SnO (Pmn21) / r²SCAN+D3(BJ) / V/N: 19 Å^3/atom; vs expt.: SnO (P4/nmm): volume 17.46 Å³/atom (diffraction)
C5H8Te3 (C2/c), at 6 GPa / rVV10 / V/N: 12 Å^3/atom
C4H6N2O4 (P-1), at 1 GPa / r²SCAN+D3(BJ)-ATM / V/N: 8 Å^3/atom; vs expt.: C4H6N2O4 (P-1) at ambient pressure: volume 9.08 Å³/atom (150 K, diffraction)
strontium hafnium platinum oxide Sr2HfPtO6 (C2/m) / r²SCAN / V/N: 13 Å^3/atom
manganese ruthenium phosphide MnRuP (P-62m) / HSE12s (remark: not the ground state) / V/N: 14 Å^3/atom
intermetallic MnPd5 (Amm2) / r²SCAN / V/N: 15 Å^3/atom
nickel silver oxide Ni3AgO4 (Fm-3m) / PBE+U / V/N: 13 Å^3/atom
TiHf2TaSi4 (Pmmm) / r²SCAN / V/N: 16 Å^3/atom
Ge2S3H2 (R-3), at 6 GPa / rev-vdW-DF2 / V/N: 17 Å^3/atom
B1 zinc selenide, at 8 GPa / rSCAN / V/N: 17 Å^3/atom; vs expt.: ZnSe (F-43m) at ambient pressure: volume 22.55 Å³/atom (diffraction)
yttrium fluoride (P63/mmc) / HSE06 / V/N: 12 Å^3/atom; vs expt.: YF3 (Pnma): volume 11.95 Å³/atom (diffraction)
In7GaP5Sb3 (R3m), +0.75% biaxial strain in the (0001) plane / HSEsol / V/N: 28 Å^3/atom
Zn6S3Se2Te (R3m) / PBEsol / V/N: 22 Å^3/atom
chlorine (Pbca), at 6 GPa / LDA / V/N: 18 Å^3/atom; vs expt.: Cl (Cmce) at ambient pressure: volume 29.05 Å³/atom (diffraction)
HfNbZr2Ti4As4 (Amm2) / MACE-MPA-0 (machine-learned potential) / V/N: 17 Å^3/atom
Hg6S4SeTe (P3m1) / PBEsol / V/N: 28 Å^3/atom
Na2ZnSnSe4 (I-42m), I-42m order with 33% unlike pairs / r²SCAN / V/N: 24 Å^3/atom
Hf3SnS7Se (P3m1) / LDA / V/N: 21 Å^3/atom
β-CuCNS (R3m) / HSE06 / V/N: 18 Å^3/atom; vs expt.: CuCNS (Pbca): volume 16.53 Å³/atom (diffraction)
Co2AgCu (P4mm) / PBEsol / V/N: 12 Å^3/atom
intermetallic In5Sn2 (C2/m) / r²SCAN / V/N: 27 Å^3/atom
WIr4Ag3 (I4/mmm) / PET-OMat-S (machine-learned potential) / V/N: 16 Å^3/atom
Sr4Si3O10 (I4/mmm) / PBEsol / V/N: 11 Å^3/atom
SrSc2O4 (Ama2) / SevenNet-l3i5+D3(BJ) (machine-learned potential) / V/N: 17 Å^3/atom